crystal; symmetry; case; experiment; functional; result
In4AsP3; P-43m; Si substituting for P, 1 in 12; -; PBE; "lattice constant a 6.010 Å; mean distance from the doped site to its 4 nearest neighbours 2.582 Å; change in volume per atom 0.427 %"
monoclinic GaInO3; C2/m; -; -; PBEsol; "lattice constant a 13.00 Å; lattice constant b 3.233 Å; lattice constant c 6.019 Å; density 6.237 g/cm³; mean distance to the nearest neighbour 1.903 Å; β of the conventional cell 101.8 °"
rhombohedral ordered GaP0.5As0.25Sb0.25; R3m; Si substituting for Sb (SiSb), 1/4 substitution; -; PBE; "lattice constant a 4.016 Å; lattice constant c 39.84 Å; mean distance from the doped site to its 4 nearest neighbours 2.402 Å; change in volume per atom -2.380 %"
hexagonal Ru3Fe; P6_3/mmc; -; -; PBEsol; "lattice constant a 5.274 Å; lattice constant c 4.149 Å; density 11.93 g/cm³; mean distance to the nearest neighbour 2.555 Å; shortest distance between two atoms 2.555 Å"
monoclinic ordered Sn0.2Si0.3Ge0.5; Cm; Sb substituting for Ge (SbGe) (site 2 of 5), 1/15 substitution; -; r2SCAN; "lattice constant a 7.171 Å; lattice constant b 4.127 Å; lattice constant c 16.85 Å; mean distance from the doped site to its 4 nearest neighbours 2.712 Å; change in volume per atom 2.339 %"
monoclinic PtPdGe; Pm; Zn substituting for Pd (ZnPd) (site 1 of 3), 11.1% Zn doping; -; PBEsol; "lattice constant a 6.682 Å; lattice constant b 3.449 Å; lattice constant c 6.763 Å; mean distance from the doped site to its 11 nearest neighbours 2.774 Å; change in volume per atom 0.073 %"
IrNiGaBi; Pmn21; -; -; r2SCAN; "lattice constant a 3.939 Å; lattice constant b 5.282 Å; lattice constant c 6.884 Å; density 12.28 g/cm³; mean distance to the nearest neighbour 2.525 Å; shortest distance between two atoms 2.460 Å"
tetragonal NiCaGeH; P4/nmm; -; a = 4.004, c = 7.765 Å (diffraction); PBEsol; "lattice constant a 3.948 Å; lattice constant c 7.561 Å"
orthorhombic ordered Ta1.5Nb1.5Sn; Pmm2; Zr substituting for Ta (ZrTa) (site 2 of 2), 8.33% Zr doping; -; PBEsol; "lattice constant a 5.218 Å; lattice constant b 5.327 Å; lattice constant c 5.272 Å; mean distance from the doped site to its 14 nearest neighbours 3.084 Å; change in volume per atom 0.741 %"
MoS2; -; two-dimensional crystal, -2.4% in-plane biaxial strain; -; PBE; "lattice constant a 3.107 Å; height between the outermost atoms 3.178 Å"
NbAs; I41md; Mo substituting for Nb, 10% Mo; -; PBEsol; "lattice constant a 3.433 Å; lattice constant c 11.53 Å; mean distance from the doped site to its 6 nearest neighbours 2.579 Å; change in volume per atom -0.886 %"
rhombohedral BiTlSe2; R-3m; Pb substituting for Bi (PbBi), 1/7 substitution; -; PBEsol; "lattice constant a 4.247 Å; lattice constant c 21.99 Å; mean distance from the doped site to its 6 nearest neighbours 3.033 Å; change in volume per atom -1.170 %"
ScGaAl2S6; R3; -; -; PBE; "lattice constant a 6.227 Å; lattice constant c 16.82 Å"
ZrMoPt4Si6; Pm; -; -; PBEsol; "lattice constant a 5.503 Å; lattice constant b 3.550 Å; lattice constant c 9.353 Å"
rocksalt NaBr; -; -; a = 5.977 Å (NaCl structure, 299 K), density = 3.203 g/cm³ (cubic, 298 K); PBEsol; "lattice constant a 5.915 Å; density 3.302 g/cm³; mean distance to the nearest neighbour 2.958 Å; mean distance from Br to its 6 nearest neighbours 2.958 Å"
Rh2Bi; Fm-3m; Al substituting for Bi, 1 in 8; -; r2SCAN; "lattice constant a 6.113 Å; mean distance from the doped site to its 8 nearest neighbours 2.510 Å; change in volume per atom -2.550 %"
hexagonal Nb3CN2; P-6m2; -; -; PBEsol; "lattice constant a 2.964 Å; lattice constant c 8.540 Å"
Mg2CdZn3O6; P3m1; N substituting for O (site 3 of 6), 1 in 18; -; PBE; "lattice constant a 3.336 Å; lattice constant c 16.29 Å; mean distance from the doped site to its 4 nearest neighbours 2.043 Å; change in volume per atom 0.592 %"
tetragonal ordered KTa0.5Nb0.5O3; P4/mmm; -; -; PBE; "lattice constant a 5.686 Å; lattice constant c 4.020 Å"
Li6PtPb2; P-62m; Sn substituting for Pb, 1 in 6; -; PBEsol; "lattice constant a 7.759 Å; lattice constant c 3.133 Å; change in volume per atom -0.279 %"
tetragonal ordered Sn0.5Ge0.5O2; P-42_1m; Al substituting for Sn (AlSn), 1/4 substitution; -; r2SCAN; "lattice constant a 4.550 Å; lattice constant c 6.006 Å; mean distance from the doped site to its 6 nearest neighbours 1.932 Å; change in volume per atom -3.192 %"
WSeTe; -; sheet; -; PBE; "lattice constant a 3.431 Å; height between the outermost atoms 3.496 Å"
ZnSiN2; R3m; -; -; PBEsol; "lattice constant a 3.055 Å; lattice constant c 15.48 Å"
monoclinic ordered Ge0.75Si0.25O2; C2/m; -; -; r2SCAN; "lattice constant a 8.696 Å; lattice constant b 5.657 Å; lattice constant c 4.362 Å"
MgZnO2; P3m1; N substituting for O (next to 1 Mg and 3 Zn), under +2.4% of biaxial strain in the (0001) plane, 5.56% N; -; PBE; "lattice constant a 3.379 Å; lattice constant c 5.057 Å; mean distance from the doped site to its 4 nearest neighbours 2.028 Å; change in volume per atom -0.127 %"
Ga3Al2As4Sb; Cm; P substituting for As (site 2 of 4), 1 in 12; -; PBEsol; "lattice constant a 7.050 Å; lattice constant b 4.069 Å; lattice constant c 16.82 Å; mean distance from the doped site to its 4 nearest neighbours 2.402 Å; change in volume per atom -0.794 %"
triclinic ZnMg2O3; P-1; -; -; PBEsol; "lattice constant a 2.995 Å; lattice constant b 5.181 Å; lattice constant c 7.911 Å"
rhombohedral CoRh; R-3m; -; -; PBE; "lattice constant a 2.642 Å; lattice constant c 12.70 Å; density 10.50 g/cm³; mean distance to the nearest neighbour 2.610 Å; shortest distance between two atoms 2.610 Å"
NaBi; P4/mmm; Ge substituting for Bi, 12.5% Ge; -; PBE; "lattice constant a 3.422 Å; lattice constant c 4.899 Å; mean distance from the doped site to its 12 nearest neighbours 3.409 Å; change in volume per atom -1.457 %"
trigonal TaHfSe4; P-3m1; As substituting for Se (AsSe) (next to 3 Hf), 1/16 substitution; -; r2SCAN+D3(BJ); "lattice constant a 3.606 Å; lattice constant c 12.38 Å; mean distance from the doped site to its 3 nearest neighbours 2.625 Å; change in volume per atom -1.155 %"
TaN; P63/mmc; O substituting for N, 1 in 18; -; r2SCAN; "lattice constant a 2.949 Å; lattice constant c 5.670 Å; mean distance from the doped site to its 6 nearest neighbours 2.253 Å; change in volume per atom 0.279 %"
rhombohedral BiNaS2; R-3m; -; -; r2SCAN; "lattice constant a 4.044 Å; lattice constant c 20.25 Å; density 5.144 g/cm³; mean distance to the nearest neighbour 2.859 Å; shortest distance between two atoms 2.838 Å"